Computed values

CdSnSe$_2$ [P4/mmm]
functional: MACE-MPA-0 (machine-learned potential)
volume: 25.6 Å³ per atom

MgAg3 [I4/mmm]
functional: DFT-LDA
volume: 16.3 Å³ per atom
experiment: MgAg3 (Pm-3m): volume = 17.34 Å³/atom (diffraction)

8H-ZnS [P63mc], -0.8% biaxial strain in the (0001) plane
functional: Stillinger-Weber (force field)
volume: 19.6 Å³ per atom
experiment: unstrained ZnS (8-layer polytype, P63mc): volume = 19.71 Å³/atom (diffraction)

spinel In$_2$NiS$_4$, under uniaxial strain of -0.75% in the [111] direction
functional: DFT (PBEsol)
volume: 19.9 Å³ per atom